TaNb2 (Cmcm); r²SCAN (remark: without LO-TO splitting); highest Γ-point phonon frequency 202 cm^-1
CaP3 (C2/m), on the lattice of BaP3; HSE (remark: without LO-TO splitting); highest Γ-point phonon frequency 437 cm^-1
tetragonal AlCuPd2 (I4/mmm, no. 139); GGA-PBEsol (remark: without LO-TO splitting); highest Γ-point phonon frequency 282 cm^-1
cubic AlYF6 (Fm-3m, no. 225); r²SCAN+D3(BJ) (remark: without LO-TO splitting); highest Γ-point phonon frequency 664 cm^-1
monoclinic In2GeBr2I2 (C2/m, no. 12); SevenNet-l3i5 (machine-learned potential) (remark: without LO-TO splitting); highest Γ-point phonon frequency 138 cm^-1
hexagonal LiO (P63/mmc, no. 194), (10-10) biaxial strain, ε = +1.6%; GGA-PBEsol (remark: without LO-TO splitting); highest Γ-point phonon frequency 819 cm^-1 [experimental value: unstrained LiO (P63/mmc): highest zone-centre phonon 790 cm⁻¹ (powder, Raman)]
Rb2PdF6 (P-3m1), on the lattice of K2PdF6; GGA-PBEsol (remark: without LO-TO splitting); highest Γ-point phonon frequency 594 cm^-1
cubic V3Se (Pm-3n, no. 223), same cell size and shape as Nb3Se; r²SCAN (remark: without LO-TO splitting); highest Γ-point phonon frequency 157 cm^-1